Simulation summary

We ran GGA-PBEsol on Cs4Pb4I7Cl5 (Pm) and found that its theoretical electronic band gap is 2.37 eV.
We ran HSE on the (11-20) surface of Mg2Zn3STe4 (R3m) (4.3 Å film) and found that its theoretical electronic band gap is 3.42 eV.
When the (11-20) surface plane of Fe3Co2Ni intermetallic (P3m1) (7.3 Å film) is calculated with HSE (remark: not the ground state), the theoretical electronic band gap is 0.00 eV.
When the (11-20) surface plane of TaNbC (tantalum niobium carbide) (P3m1) (6.2 Å film) is calculated with HSE, the theoretical electronic band gap is 0.00 eV.
We ran PBEsol+DMFT on a (100) film of TaSiP (about 8 Å thick (on the ordered crystal's own axes), with V for the outermost Ta) and found that its theoretical electronic band gap is 0.00 eV.
We ran DFT-LDA on MgPb4S2Se3 (11-20) (R3m) (8.3 Å film) (remark: doubtful: the cells may differ in a second way, such as a distortion that only some of them made, so their differences needn't come from the stated change) and found that its theoretical electronic band gap is 1.46 eV.
In experiments on bulk Ag (Fm-3m), the band gap is 0 eV (a metal, no gap). When Ag (311) (Fm-3m) (4.9 Å film) is calculated with HISS, the theoretical electronic band gap is 0.00 eV.
We ran HSE on Ge2MoO6 (001) (C2/c) (7.9 Å film) (remark: doubtful: the run may have ended in a false, metastable or unconverged electronic or spin state) and found that its theoretical electronic band gap is 0.00 eV.